Calculated properties

TlIO3 (R3m, #160)
functional: r2SCAN+rVV10
formation energy: -0.6 eV atom⁻¹
measured: formation enthalpy -267.4 kJ/mol (298.15 K, evaluated thermochemical data)

HfF4 (I4/mmm, #139)
functional: HSE06 hybrid DFT
calculated smallest direct gap: 7.53 eV

KNaZn2P2 (P-3m1)
functional: r2SCAN meta-GGA
formation energy: -0.6 eV atom⁻¹

BaV2O6 (C222)
functional: r2SCAN meta-GGA
electronic contribution to the dielectric constant from r2SCAN: 3.60

La3CO2I3 (P-1)
functional: r2SCAN meta-GGA
formation energy: -2.4 eV atom⁻¹

ScPdP (F-43m, #216)
functional: HSE06 hybrid DFT
calculated band gap Eg: 0.9 eV

Zr6FeSn2 (P-62m, #189)
functional: r2SCAN meta-GGA
magnetic moment: 0.0 μB per atom

HfMo2Te2O12 (P-421c)
functional: r2SCAN meta-GGA
calculated band gap Eg: 3.2 eV

Li3CuO2 (P42/mcm, #132)
functional: HSE06 hybrid DFT
calculated band gap Eg: 3.1 eV

Li4NiFe3O8 (Cm, #8)
functional: r2SCAN meta-GGA
formation energy: -1.8 eV atom⁻¹

LaBiTe3 (R3m, #160)
functional: rev-vdW-DF2
calculated band gap Eg: 0.9 eV

La2AuIn (P4/mmm, #123)
functional: r2SCAN meta-GGA
calculated band gap Eg: 0.0 eV